crystal, symmetry, experimental value, method, V/N [Å³ per atom]
U3Si, I4/mcm, volume = 19.77 Å³/atom (diffraction), r²SCAN+D3, 18.7